First-principles data

When the (001) surface of SrPtIn2 (space group Cmcm) (4.0 Å film) is calculated with PBE, the average nearest-neighbor distance is 2.875 Å, the z_max − z_min of the slab's atomic positions is 3.147 Å and the shortest interatomic distance d_min is 2.821 Å.
When a neutral vacant silicon site in beta-silicon nitride (28 atoms per supercell) is calculated with PBEsol (remark: doubtful: the moment doesn't fit the electron count, so bands are partly filled on this k-mesh), the net spin magnetisation per cell is 3.812 Bohr magnetons and the highest spin moment of any atom is 0.610 Bohr magnetons.
When a sheet of 2H-PbI2 (space group P-3m1) (2 layers) is calculated with r²SCAN+rVV10, the E_vac − E_VBM is 6.54 eV.
We ran WC on a sheet of MoSe2 and found that its E_vac − E_VBM is 5.43 eV.
We ran rev-vdW-DF2 on a nanosheet of 2H-tungsten ditelluride (layer count 1) and found that its electron affinity χ is 3.81 eV.
When a nanosheet of WMoTe₄ (space group Pmma, #51) (layer count 1) is calculated with HSE06@PBE, the electron affinity χ is 3.26 eV.
When the Ga₃Al₂P₅ (010) surface (space group Cm, #8) (slab thickness = 3.8 Å) is calculated with PBE+D4, the E_vac − E_VBM is 5.79 eV.
When the yttrium niobate (001) surface (space group P2/c, #13) (slab thickness = 7.9 Å) is calculated with PBE0@PBE, the computed smallest direct gap is 6.439 eV. In the lab, bulk YNbO4 (C2/c) shows an optical gap of 4.3 eV (luminescence excitation spectrum).
We ran LDA on a nanosheet of Cd₄IBr₅Cl₂ (remark: doubtful: the cell and its end members may not have kept one structure) and found that its mixing energy relative to isostructural Cd₂I₃Cl and Cd₂Br₃Cl sheets is 0.662 meV per atom.
We ran PBEsol on the Sn₂GeSi (11-20) surface (space group R3m, #160) (slab thickness 8.7 Å, H-passivated) and found that its electron affinity χ is 3.75 eV.
We ran PBE on Mg substituting for Cu in ScCu2InO4 (space group P-3m1) (12.5% Mg) and found that its lattice parameter a is 3.296 Å, its c is 11.67 Å, its average distance from the dopant site to its 2 nearest neighbors is 1.893 Å and its volume change per atom is 1.447 %.
When Sb substituting for Ge (next to 1 Ge and 3 Sn) in SnGe3 (space group P3m1) (1 in 27) is calculated with PET-MAD-S 1.6 (machine-learned potential), the substitution energy E_sub is 0.33 eV.
We ran PBE on a neutral vacant indium site (site 3 of 5) in In₅GaP₆ (space group P3m1, #156) (36 atoms per supercell) and found that its computed width of the largest electronic gap close to EF is 0.360 eV and its computed E_LUMO − E_HOMO is 0.000 eV.
When CdCl2 (space group P-3m1) is calculated with PBE0, the computed band gap Eg is 5.65 eV. Experiment gives CdCl2 (R-3m) a band gap of 6.4 eV (single crystal, near-normal-incidence reflectance).
We ran WC on the (100) surface of LaAlO3 (space group I4/mcm) (5.4 Å film) and found that its electron affinity χ is 1.88 eV.
When a neutral tantalum-on-hafnium antisite defect in HfTaSi₂ (space group R-3m, #166) (28 atoms per supercell) is calculated with PBE, the DOS near EF (about ±0.4 eV) is 0.493 states/eV per atom.
We ran PBEsol on the GaAlO₃ (0001) surface (space group R-3, #148) (slab thickness = 17.7 Å) and found that its E_surf is 1.12 J/m^2.
When the neutral cobalt self-interstitial in CoNi₃Si₈ (space group Pm-3m, #221) (pure-element reservoirs, 24-atom supercell) is calculated with PET-OMat-S (machine-learned potential), the energy of formation is -0.10 eV.
We ran PBE+D3(BJ) on the sodium thiophosphate (001) surface (space group I-43m, #217) (slab thickness = 13.8 Å) and found that its E_vac − E_VBM is 5.75 eV.
When a neutral vacant tellurium site (next to 6 Ge) in GaGe₂SbTe₅ (space group P3m1, #156) (36 atoms per supercell) is calculated with PBE, the DOS near EF (about ±0.4 eV) is 0.325 states/eV per atom.
When Bi substituting for Ta in TaMoS3Te (space group P3m1) (1 in 4) is calculated with PBEsol (remark: doubtful: it includes the strain energy of another functional's geometry), the substitution energy E_sub is 4.55 eV.
We ran PBE on a neutral vacant antimony site in AlBNSb (space group R3m, #160) (28 atoms per supercell) and found that its DOS near EF (about ±0.4 eV) is 0.110 states/eV per atom.
When a (101) thin film of CaFe₂P₂ (around 7 angstroms thick, outermost phosphorus swapped out for antimony) is calculated with r2SCAN, the DOS near EF (about ±0.2 eV) is 0.609 states/eV per atom, the spin polarisation near the Fermi level is 17.62 % and the highest spin moment of any atom is 2.667 Bohr magnetons.
We ran PBEsol on the cadmium silicon phosphide (11-20) surface (space group R3m, #160) (slab thickness = 3.9 Å) and found that its E_surf is 0.34 J/m^2.
We ran PBEsol on P substituting for S in a sheet of GeSSe (1 in 12) (remark: doubtful) and found that its substitution energy E_sub is 1.51 eV.
When a nanosheet of HfSn₂S₆ is calculated with HSEsol, the electron affinity χ is 5.50 eV.
We ran r2SCAN on double perovskite Ba2MnMoO6 (space group Fm-3m) and found that its lattice parameter a is 8.187 Å. In the lab, it shows a = 8.168 Å (295 K, neutron powder diffraction).
We ran PBE on the (11-20) surface of Li3InGa (space group R3m) (6.8 Å film) and found that its DOS near EF (about ±0.2 eV) is 0.434 states/eV per atom.
We ran PBE on the MgCu₂O₃ (010) surface (space group Pmmn, #59) (slab thickness = 4.8 Å) and found that its average nearest-neighbor distance is 2.033 Å, its z_max − z_min of the slab's atomic positions is 2.765 Å and its shortest interatomic distance d_min is 2.033 Å.
We ran r2SCAN on a boron substitutional on silicon (site 2 of 2) in Ge₅Si (space group P3m1, #156) (1-in-6 replacement) and found that its substitution energy E_sub is 0.95 eV.
We ran optB88-vdW on the VIr₃ (100) surface (space group I4/mmm, #139) (slab thickness = 5.7 Å) (remark: doubtful: it includes the strain energy of another functional's geometry) and found that its E_surf is 3.59 J/m^2.
When a sheet of WMoO4 (space group Cm) (1 layer) is calculated with HSEsol, the computed band gap Eg is 1.77 eV.